First-principles data

At the DD-r2SCANH with spin-orbit coupling level, Au2S (space group Pn-3m) shows a calculated band gap of 2.8 eV.

According to r2SCAN meta-GGA, monoclinic Li₃Al₂VO₆ (space group C2/m, no. 12) has a calculated band gap of 0.9 eV.

According to HSE06 hybrid DFT, monoclinic Hf₂TiN₂ (space group C2/m, no. 12) has a calculated band gap of 0.0 eV.

At the HSE06 hybrid DFT level, triclinic Gd₃ScMo₆O₂₄ (space group P1, no. 1) shows a calculated band gap of 4.6 eV.

At the HSE06 hybrid DFT level, rhombohedral Cu₄ZnP₁₀ (space group R3m, no. 160) shows a calculated band gap of 0.3 eV.

According to HSE06 hybrid DFT, cubic ordered Ca₂Ge₀.₅Si₀.₅O₄ (space group F4̄3m, no. 216) has a calculated band gap of 4.0 eV.

According to HSE06 hybrid DFT, orthorhombic K₃AsSe₄ (space group Pnma, no. 62) has a calculated band gap of 2.2 eV.

According to HSE06 hybrid DFT, tetragonal HgBeSe₂ (space group I4̄2d, no. 122) has a calculated band gap of 1.9 eV.

At the DD-r2SCANH level, tetragonal LiSmSe₂ (space group I4₁/amd, no. 141) (remark: 4f levels left out) shows a calculated band gap of 2.7 eV.

According to r2SCAN+rVV10, stannite-type CuZn₂InSe₄ has a calculated band gap of 0.7 eV.

At the DD-r2SCANH level, Er4O4S3 (space group Amm2) (remark: 4f levels left out) shows a calculated band gap of 3.5 eV.

At the HSE06 hybrid DFT level, cubic Hg₃BeTe₄ (space group P4̄3m, no. 215) shows a calculated band gap of 0.8 eV.

At the HSE06 hybrid DFT level, tetragonal ordered Cd₀.₂₅Zn₀.₇₅Se (space group I4̄2m, no. 121) shows a calculated band gap of 2.1 eV. In experiments on Cd0.25Zn0.75Se (alloy, F-43m), the band gap is 2.46 eV (film, 15 K, photoluminescence).

At the HSE06 hybrid DFT level, orthorhombic BaZnSnS₄ (space group Fdd2, no. 43) shows a calculated band gap of 3.4 eV. Measurements on it find a band gap of 3.25 eV (orthorhombic).

At the HSE06 hybrid DFT level, monoclinic AgZn₂O(BO₃) (space group P2₁/c, no. 14) shows a calculated band gap of 2.7 eV.

At the HSEsol level, chalcopyrite-type ZnSiP₂ (spin-restricted) shows a calculated band gap of 1.9 eV. Measurements on ZnSiP2 (chalcopyrite, I-42d) find a band gap of 2.13 eV (300 K, pseudodirect, undoped).

According to HSE06 hybrid DFT, monoclinic Hg₃TeS₂ (space group Cc, no. 9) (remark: without spin-orbit coupling) has a calculated band gap of 0.1 eV.

According to HSE06 hybrid DFT, monoclinic NaBrO₂ (space group P2₁/c, no. 14) has a calculated band gap of 3.7 eV.

According to G0W0 with spin-orbit coupling, TlBiO3 (space group Pna21) has a calculated band gap of 2.2 eV.

At the HSE06 hybrid DFT level, monoclinic Gd₂Si₂O₇ (space group P2₁/c, no. 14) shows a calculated band gap of 6.4 eV.

According to r2SCAN+rVV10, tetragonal TlLa₅Se₈ (space group I4̄, no. 82) has a calculated band gap of 1.5 eV.

At the r2SCAN meta-GGA level, monoclinic ordered CuInTe₀.₅S₁.₅ (space group C2, no. 5) shows a calculated band gap of 0.3 eV.

According to HSE06 hybrid DFT, triclinic YMoN₂ (space group P1̄, no. 2) has a calculated band gap of 0.8 eV.

According to HSE06+D3, rhombohedral ordered Sn₀.₂Ge₀.₈Te₀.₈Se₀.₂ (space group R3m, no. 160) has a calculated band gap of 0.7 eV.

According to HSE06 hybrid DFT, trigonal YCuTe₂ (space group P3m1, no. 156) has a calculated band gap of 1.1 eV. Experimentally, YCuTe2 (low-temperature trigonal, P-3m1) has a band gap of 0.6 eV (ceramic).

According to DD-r2SCANH with spin-orbit coupling, cubic Zn₃BeTe₄ (space group P4̄3m, no. 215) has a calculated band gap of 2.7 eV.

According to DD-r2SCANH with spin-orbit coupling, tetragonal ordered Mg₀.₄Cd₀.₂Zn₀.₄S (space group I4̄m2, no. 119) has a calculated band gap of 4.1 eV.

According to GW (G0W0@r2SCAN), monoclinic InB₃O₆ (space group C2, no. 5) (start: r²SCAN) has a calculated band gap of 6.8 eV.

According to HSE06 hybrid DFT, BaSr5O6 (space group C2/m) has a calculated band gap of 4.4 eV.

According to r2SCANh, triclinic NaSr₃Zr₄(AsO₄)₈ (space group P1, no. 1) has a calculated band gap of 1.7 eV.

According to HSE06 hybrid DFT, trigonal Nd₆Ge₃S₁₄ (space group P3, no. 143) (remark: 4f levels left out) has a calculated band gap of 1.8 eV.

According to r2SCAN meta-GGA, AgZnInSe3 (space group C2221) has a calculated band gap of 0.7 eV.